{"compound": "tetragonal Ni4ZnAl3", "space_group": "P4/mmm", "method": "PET-OMat-S (machine-learned potential)", "ΔEf [eV/atom]": -0.56}
{"compound": "Pb3Sn3S4Se2", "space_group": "P3m1", "system": "+2% uniaxial strain along [0001], other dimensions held", "method": "DFT-r2SCAN", "computed band gap Eg [eV]": 0.43}
{"compound": "Ti2CGe MAX phase", "space_group": "P63/mmc", "system": "+1.5% biaxial strain in the (10-10) plane", "method": "MACE-MPA-0 (machine-learned potential)", "E_strain [meV/atom]": 5.213, "average in-plane normal stress (+ tensile, − compressive) [GPa]": 4.152}
{"compound": "orthorhombic AgNCO", "space_group": "Cmcm", "system": "+0.8% (010) biaxial strain", "method": "r2SCAN+D4", "atomic volume [Å3/atom]": 14.9}
{"compound": "tetragonal CaSc2Ni3", "space_group": "P4/mmm", "method": "TM", "atomic volume [Å3/atom]": 16.7}
{"compound": "hexagonal BaZn5", "space_group": "P6/mmm", "method": "DFT (LDA)", "atomic volume [Å3/atom]": 19.3}
{"compound": "rhombohedral La2CuAu", "space_group": "R-3m", "system": "cell parameters taken from La2PtAu", "method": "OFR2", "computed band gap Eg [eV]": 0.00}
{"compound": "trigonal Ti2ZrS4Se2", "space_group": "P3m1", "method": "rVV10", "atomic volume [Å3/atom]": 21.7}
{"compound": "monoclinic Ca2HfZrO6", "space_group": "C2/m", "method": "DFT-PBEsol", "static k value": 25.3}
{"compound": "rhombohedral Y2SiBr2", "space_group": "R-3m", "method": "rVV10", "lowest zone-center optical phonon frequency (negative if imaginary) [cm^-1]": 74.42}
{"compound": "tetragonal Ni2CuIn", "space_group": "P4/mmm", "method": "DFT (LDA)", "elastic stiffness coefficient c13 [GPa]": 162.4, "elastic stiffness coefficient c33 [GPa]": 237.1, "elastic stiffness coefficient c44 [GPa]": 112.8, "Poisson's ratio (Voigt–Reuss–Hill average)": 0.321, "longitudinal wave speed cL in a polycrystal [km/s]": 5.353, "transverse elastic wave velocity in the polycrystal [km/s]": 2.747}
{"compound": "In6P2As3Sb", "space_group": "P-4m2", "method": "DFT (LDA)", "ΔEf [eV/atom]": -0.18}
{"compound": "Hf4ZnGaO2", "space_group": "P-6m2", "method": "DFT-PBEsol", "atomic volume [Å3/atom]": 15.1}
{"compound": "TiGaSi", "space_group": "Cmcm", "system": "at 12 GPa", "method": "DFT-r2SCAN", "remark": "without LO-TO splitting", "ω_max(Γ) [cm^-1]": 446}
{"compound": "monoclinic Zn3PI3", "space_group": "Pm", "system": "uniaxially strained by -1.2% along [100]", "method": "DFT-HSE06", "computed band gap Eg [eV]": 3.03}
{"compound": "triclinic Nb2O2IBr3", "space_group": "P1", "method": "r2SCAN+D3(BJ)", "length of lattice vector a [angstrom]": 3.882, "unit cell dimension b [angstrom]": 7.174, "cell parameter along the c axis [angstrom]": 7.378, "crystallographic density Dx [g/cm³]": 5.049, "average nearest-neighbor distance [angstrom]": 2.251, "min. O–1NN distance [angstrom]": 1.819}
{"compound": "zinc-blende InP", "space_group": "F-43m", "system": "+1.8% shear strain between [001] and [110]", "method": "HSEsol", "lowest zone-center optical phonon frequency (negative if imaginary) [cm^-1]": 307.2}
{"compound": "WRuCoNi", "space_group": "Pmmm", "system": "+1% biaxial strain in the (001) plane", "method": "DFT-r2SCAN", "atomic volume [Å3/atom]": 12.6}
{"compound": "monoclinic Cs2Cd2SSe2", "space_group": "C2/m", "method": "optB88-vdW", "ΔEf [eV/atom]": -1.12}
{"compound": "orthorhombic SrAuZn3", "space_group": "Fmm2", "method": "DFT-PBEsol", "density of states within about 0.4 eV of the Fermi energy [states/eV per atom]": 0.483}
{"compound": "cubic TaNiCuAl", "space_group": "F-43m", "method": "MACE-MPA-0 (machine-learned potential)", "atomic volume [Å3/atom]": 13.6}
{"compound": "V2MnIr3", "space_group": "P4/mmm", "method": "vdW-DF", "remark": "doubtful", "net magnetization [μB per atom]": 0.41}
{"compound": "Mg3PBr3", "space_group": "Pm", "method": "vdW-DF2", "B0 [GPa]": 20}
{"compound": "hexagonal CuZn2Al6", "space_group": "P-62m", "method": "DFT-r2SCAN", "density of states within about 0.2 eV of the Fermi energy [states/eV per atom]": 0.256}
{"compound": "Ir7Cu", "space_group": "Fm-3m", "method": "GFN1-xTB (tight binding)", "remark": "without LO-TO splitting", "ω_max(Γ) [cm^-1]": 156}
{"compound": "trigonal CV2", "space_group": "P-3m1", "system": "uniaxially strained by -1.2% along [11-20]", "lab value": "unstrained CV2 (Pbcn): volume = 10.99 Å³/atom (diffraction)", "method": "DFT (LDA)", "atomic volume [Å3/atom]": 10.3}
{"compound": "rhombohedral KRhF6", "space_group": "R-3", "system": "under 5 GPa pressure", "method": "PBEsol+DMFT", "largest screened d-shell local moment in the paramagnetic phase [Bohr magnetons]": 1.663, "max. instantaneous d moment [Bohr magnetons]": 2.026}
{"compound": "monoclinic In2GaSe3", "space_group": "C2/m", "method": "HSE06+D3(BJ)", "conduction-band effective mass [m₀]": 0.19}
{"compound": "trigonal In2GaP3", "space_group": "P3m1", "system": "-2.25% (0001) biaxial strain", "method": "DFT-r2SCAN", "lowest zone-center optical phonon frequency (negative if imaginary) [cm^-1]": 50.44, "mean κ_lat (T = 300 K) [W/(m K)]": 38.96, "lattice contribution to the thermal conductivity normal to the c axis at 300 K [W/(m K)]": 39.83, "κL,c(300 K) [W/(m K)]": 37.22, "orientation-averaged phonon thermal conductivity at 300 K for isotopically pure material [W/(m K)]": 39.83}
{"compound": "CuSeO3", "space_group": "P-1", "lab value": "CuSeO3 (Pnma): saturation moment per atom = 0.16 μB (powder, SQUID magnetometry in 1 T)", "method": "r2SCAN+D3(BJ)", "remark": "not the ground state", "net magnetization [μB per atom]": 0.20}
{"compound": "PbZnO2", "space_group": "Pnma", "system": "at 8 GPa", "method": "optB88-vdW+U", "computed band gap Eg [eV]": 1.86}
{"compound": "tetragonal Hf2Ge", "space_group": "I4/mcm", "system": "-1% (001) biaxial strain", "method": "PET-OMat-S (machine-learned potential)", "remark": "without LO-TO splitting", "ω_max(Γ) [cm^-1]": 245}